First-principles data

Task: estimate the the study of doping limits (r2SCAN+rVV10, against HSE06's band edges) result for Ga2SiS (I-42d).
Answer: E_C − E_F at the n-type doping limit 0.55 eV and p-type doping limit above the VBM 0.46 eV

Task: estimate the r2SCAN+rVV10 result for AgSnSe2 (R-3m).
Answer: bulk modulus K 72 GPa

Q: What does r2SCAN give for the (011) surface of NaLa2TaO6 (P21/c)?
A: The CO adsorption energy at a metal or metalloid cation site is -0.37 eV.

Q: What does HSE06 give for Pb4Sn11MoTe16 (I4/mmm)?
A: The theoretical band gap is 0.00 eV.

Q: What does HSEsol give for Mg16Sn15SiAs16P16 (C2)?
A: The theoretical band gap including spin-orbit coupling is 1.74 eV, the calculated density is 3.97 g/cm³ and the decomposition energy (negative if stable) is 15 meV per atom.

Q: What does PBEsol give for Y2V2O7 (I-4m2)?
A: The cell volume per atom is 11.3 Å³ per atom.

Task: estimate the r2SCAN result for the (211) surface of Ta3Sb (Pm-3n).
Answer: r2SCAN molecular adsorption energy of H2 -0.50 eV

Task: estimate the RPBE result for the (110) Gd2Hg surface (I4/mmm).
Answer: RPBE E_ads(NH3, molecular) -0.59 eV

Task: estimate the r2SCAN+D4 result for the (001) Sc2Te5O13 surface (P-1).
Answer: VBM depth below vacuum 5.74 eV

Q: What does r2SCAN give for ScTiSn (P4/nmm)?
A: The modulus of rigidity (G) is 42 GPa and the Young's modulus is 108 GPa.

Task: estimate the r2SCANh result for Ag16Cd8GeSi7S32 (Cm).
Answer: theoretical band gap including spin-orbit coupling 2.12 eV, calculated density 4.56 g/cm³ and decomposition energy (negative if stable) 1 meV per atom

Q: What does r2SCAN give for O_i in Co14Ni (P42/mnm)?
A: The volume occupied by a single inserted O atom is 10.3 Å³ and the total magnetic moment of the cell with one extra O atom relative to the pristine cell is 0.34 Bohr magnetons.

Task: estimate the the study of a defect (r2SCAN, along one configuration coordinate) result for vanadium at the Sn position in MgBeSn2P4 (I-4).
Answer: defect luminescence FWHM at room temperature 0.24 eV and HR factor of the defect 4.5

Q: What does r2SCAN give for ScCu3 (I4/mmm)?
A: The calculated density is 7.05 g/cm³, the decomposition energy (negative if stable) is 71 meV per atom, the E_coh is 4.08 eV per atom and the density of states at the Fermi level is 0.38 per eV per atom.

Q: What does r2SCAN give for the (11-1) surface of Dy4Te3S4 (C2/m)?
A: The surface formation energy is 0.39 J m⁻².

Task: estimate the r2SCAN result for Ba2YO4 (I4/mmm).
Answer: ΔE_f -2.92 eV per atom

Task: estimate the r2SCAN+rVV10 result for TlPbCuAs2S5 (P-1).
Answer: bulk modulus K 27 GPa

Task: estimate the r2SCAN result for LaRh4Ge6 (I-42m).
Answer: bulk modulus K 141 GPa

Q: What does r2SCAN give for the (0001) La2Pt6Al surface (P-3m1) (remark: on (0001), with the saddle 0.04 eV below the gas)?
A: The r2SCAN H2S(g) dissociative chemisorption barrier is 0.00 eV.

Q: What does the study of doping limits (r2SCAN+rVV10, against HSE06's band edges) give for Sn4GeTe4Se (R3m)?
A: The E_C − E_F at the n-type doping limit is 0.59 eV and the p-type doping limit above the VBM is -0.83 eV.

Task: estimate the a hydrogen-like model (on r2SCAN+rVV10's band mass) result for H_i in SnGe3Te4 (R3m) (remark: a hydrogen-like estimate).
Answer: depth of the deepest CTL from the closest band edge 0.00 eV and energy of the defect's acceptor level (E_VBM = 0) 0.00 eV

Task: estimate the HSE06 result for PbCN2 (R-3m).
Answer: theoretical band gap 1.79 eV

Task: estimate the r2SCAN+rVV10 result for brizziite (NaSbO3).
Answer: calculated density 5.01 g/cm³, decomposition energy (negative if stable) -75 meV per atom and E_coh 4.33 eV per atom
Measurements on it find a density of 4.82 g/cm³ (brizziite, specific gravity).

Task: estimate the r2SCAN result for Mg3Cu3Ga8 (Immm).
Answer: cell volume per atom 16.3 Å³ per atom

Q: What does r2SCAN give for BaCu8P4 (I4/m)?
A: The ΔE_f is -0.35 eV per atom.

Q: What does r2SCAN+rVV10 give for SrGd2O4 (Pnma)?
A: The total magnetic moment per atom is 0.00 μB/atom.

Task: estimate the r2SCAN result for Ti4C3N (Pm-3m).
Answer: calculated density 5.04 g/cm³, decomposition energy (negative if stable) -2 meV per atom, E_coh 7.05 eV per atom and density of states at the Fermi level 0.21 per eV per atom

Q: What does r2SCAN give for MnNb3O6 (C2/m)?
A: The cell volume per atom is 11.8 Å³ per atom.
In the lab, MnNb3O6 (Immm) shows a volume of 11.77 Å³/atom (298 K, diffraction).

Q: What does r2SCAN give for Ba2SrSeO6 (Fm-3m)?
A: The ΔE_f is -2.33 eV per atom.

Task: estimate the r2SCAN result for the (01-12) Sr2Ca2Al15 surface (R-3m).
Answer: surface formation energy 0.59 J m⁻²

Q: What does r2SCAN+U give for orthorhombic Ni3(AsO4)2?
A: The calculated density is 5.52 g/cm³ and the decomposition energy (negative if stable) is -25 meV per atom.
In the lab, Ni3(AsO4)2 (xanthiosite, P21/c) shows a density of 5.388 g/cm³ (X-ray density).

Task: estimate the r2SCAN result for Ta2Ge (I4/mcm).
Answer: bulk modulus K 215 GPa